Calculated properties

Task: estimate the HSE06 result for ZnInGe [P-1].
Answer: cell volume per atom 20.5 Å3/atom

Task: estimate the BEEF-vdW result for FeCoPt4Ni3 [Cm].
Answer: total magnetic moment per atom 0.90 μB per atom

Task: estimate the HISS result for CrI3 [R-3].
Answer: calculated band gap E_g 1.89 eV
Experimentally, CrI3 (R-3) has an optical gap of 1.5 eV (film, 1 layer, differential reflectance).

Q: What does PBEsol give for Ra2Mg2SbPH2 [Pm]?
A: The cell volume per atom is 24.0 Å3/atom.

Task: estimate the r2SCAN result for LuBi3O6 [R-3].
Answer: a 10.33 Å and lattice constant c 10.96 Å

Q: What does r2SCAN give for B8C4Se3S [C2]?
A: The cell volume per atom is 9.6 Å3/atom.

Q: What does BEEF-vdW give for a Li atom occupying a Ta lattice site (Li_{Ta}) (site 2 of 2) in 4Hb-TaS2 (1 out of 12)?
A: The mean density of states in a window of roughly ±0.4 eV centred on E_F is 0.475 states/eV per atom.

Task: estimate the r²SCAN+rVV10 result for Sc3CoIn2 [P4/mmm].
Answer: mean density of states in a window of roughly ±0.2 eV centred on E_F 0.301 states/eV per atom, spin polarization ratio near the Fermi energy 10.96 % and largest atomic spin magnetic moment 1.588 μ_B

Task: estimate the PBEsol result for the (001) surface of MnAlSi [P4/nmm] (5.7 Å film).
Answer: ⟨d_NN⟩ 2.495 Å, separation of the film's two opposite outermost atomic planes 3.507 Å and minimum distance between any two atoms 2.452 Å

Q: What does HSE06 give for the (110) surface of BeGeAs2 [I-42d] (3.8 Å film)?
A: The VBM depth below vacuum is 5.80 eV.

Q: What does rev-vdW-DF2 give for WMoO6 [Pm] (remark: doubtful)?
A: The direction-averaged hole mass m_h (harmonic mean) is 1.772 m0.

Q: What does LDA give for the (010) face of ZnTiO3 [P-1] (9.7 Å thick film)?
A: The VBM depth below vacuum is 7.29 eV.